{"compound": "HfRh4SiZn2", "space_group": "P4/mmm", "method": "GGA-PBEsol", "N(E) within ~0.2 eV of E_F [states/eV per atom]": 0.215, "VRH shear modulus G [GPa]": 86.48, "Hill-averaged Young's modulus [GPa]": 229.3, "elastic stiffness constant C11 [GPa]": 331.0, "elastic stiffness constant C12 [GPa]": 140.1, "elastic stiffness constant C13 [GPa]": 188.6}
{"compound": "Ge2O7Y2", "space_group": "C2/m", "system": "+1% equibiaxial strain in (001)", "method": "HSE", "calculated E_gap [eV]": 5.86}
{"compound": "Au2SiSb", "space_group": "R3m", "method": "GGA-PBEsol", "remark": "without LO-TO splitting", "highest optical phonon frequency at Γ [cm-1]": 219}
{"compound": "C5Ta2W3", "space_group": "Amm2", "method": "AM05", "N(E) within ~0.2 eV of E_F [states/eV per atom]": 0.524}
{"compound": "MgRuPb2O6", "space_group": "C2/m", "method": "MACE-MPA-0 (machine-learned potential)", "remark": "without LO-TO splitting", "highest optical phonon frequency at Γ [cm-1]": 594}
{"compound": "Ag3AsS4", "space_group": "I-42m", "method": "SevenNet-0 (machine-learned potential)", "elastic stiffness constant C44 [GPa]": 9.44, "Voigt-Reuss-Hill Poisson ratio ν_VRH": 0.423, "v_L (polycrystal) [km s⁻¹]": 3.541, "transverse sound velocity v_t of the polycrystalline aggregate [km s⁻¹]": 1.296, "Debye temperature Θ_D from the average sound velocity [K]": 153.1}
{"compound": "MgIrGa", "space_group": "I4mm", "method": "r²SCAN", "minimum optical phonon frequency ω_min at the Γ point (imaginary modes negative) [cm-1]": 168.2}
{"compound": "2H-S2Ta", "method": "r2SCAN+D3(BJ)", "minimum optical phonon frequency ω_min at the Γ point (imaginary modes negative) [cm-1]": 25.62}
{"compound": "In3GaSb4Se4", "space_group": "Cm", "method": "LDA", "electron band mass [mₑ]": 0.38}
{"compound": "FSeY", "space_group": "P4/nmm", "experimental value": "FSeY (Pnma): volume = 21.28 Å³/atom (diffraction)", "method": "LDA", "mean atomic volume [Å³ per atom]": 16.6}
{"compound": "NaSe2Tl", "space_group": "R-3m", "method": "r²SCAN", "hole effective mass (harmonic mean over directions) [mₑ]": 1.175}
{"compound": "Cd2S4Si", "space_group": "I-42m", "method": "OFR2", "mean atomic volume [Å³ per atom]": 24.0}
{"compound": "alpha-AgGaO2", "space_group": "R-3m", "experimental value": "highest zone-centre phonon = 674 cm⁻¹ (3-layer polytype, powder, Raman)", "method": "r²SCAN", "remark": "without LO-TO splitting", "highest optical phonon frequency at Γ [cm-1]": 668}
{"compound": "In4GaP3Sb2", "space_group": "R3m", "method": "r2SCANh+SOC", "calculated E_gap [eV]": 0.28}
{"compound": "AgRhS2", "space_group": "R-3m", "method": "HSE", "calculated E_gap [eV]": 1.70}
{"compound": "AlHg3La", "space_group": "I4mm", "system": "-0.5% equibiaxial strain in (001)", "method": "LDA", "mean atomic volume [Å³ per atom]": 22.8}